DFT results

Formula & Symmetry & System & Theory & Remark & Result & experiment \\
\hline
rhombohedral AlBNAs & R3m & -1.5% biaxial strain in the (0001) plane & PBEsol & without LO-TO splitting & highest optical phonon frequency at Γ 851 1/cm & - \\
Al3AsSb2 & P-4m2 & +2.25% uniaxial strain along [001] & PET-OMat-S (machine-learned potential) & - & volume per atom 28.1 Å^3/atom & - \\
tetragonal Ti3VO8 & P-4m2 & - & PBEsol & - & largest atomic spin magnetic moment 0.932 μB & - \\
BiSbS3 & - & 2D form & WC & - & theoretical electronic band gap 0.83 eV & - \\
rhombohedral In3AlO6 & R3 & -0.8% biaxial strain in the (0001) plane & PET-OMat-S (machine-learned potential) & - & energy difference ΔE with respect to the unstrained lattice 1.748 meV/atom; direction-averaged in-plane stress σ_ip (positive for tension) -2.915 GPa & - \\
Sb4Se5S & - & 2D form, +1.6% uniaxial strain in its plane, at right angles to a shortest lattice vector & PBE & - & ionisation energy 5.69 eV & - \\
tetragonal Fe2PCl & P4mm & +1% uniaxial strain along [110] & LDA & - & magnetic moment per atom 1.05 Bohr magnetons per atom & - \\
tetragonal SnGeO4 & I41md & +3% biaxial strain in the (001) plane & PBEsol & - & volume per atom 11.3 Å^3/atom & - \\
monoclinic Ag5Ti2F13 & C2/m & +1.5% biaxial strain in the (001) plane & RPBE & doubtful & m_e* 2.94 m₀ & - \\
hexagonal Ti2SeS & P-6m2 & - & PBEsol & - & E_form -1.39 eV per atom & - \\
CuAu-ordered GaAlN2 & - & - & MS2 & - & m_e* 0.24 m₀ & - \\
rhombohedral RbGeI3 & R3m & - & r2SCAN & - & m_h* (harmonic average over directions) 0.150 m₀ & - \\
CdIn2Se4 & P-42m & +1% biaxial strain in the (001) plane, other dimensions held & r2SCAN & - & average distance from each atom to its closest neighbor 2.628 Å; minimum distance from Cd to its nearest neighbors 2.670 Å; longest Cd–neighbour distance in the first coordination sphere 2.670 Å & - \\
trigonal PbGeP2 & P3m1 & -1.2% biaxial strain in the (0001) plane & PBE0 & - & theoretical electronic band gap 1.22 eV & - \\
tetragonal LiInO2 & P4/nmm & -1.5% biaxial strain in the (001) plane & GW (G0W0 from PBEsol) & - & theoretical electronic band gap 2.57 eV & unstrained LiInO2 (tetragonal, I41/amd): band gap = 4.0 eV (powder, UV-vis diffuse reflectance) \\
orthorhombic Au2O3 & Fdd2 & - & PET-OMat-S (machine-learned potential) & - & volume per atom 13.8 Å^3/atom & volume = 12.95 Å³/atom (diffraction) \\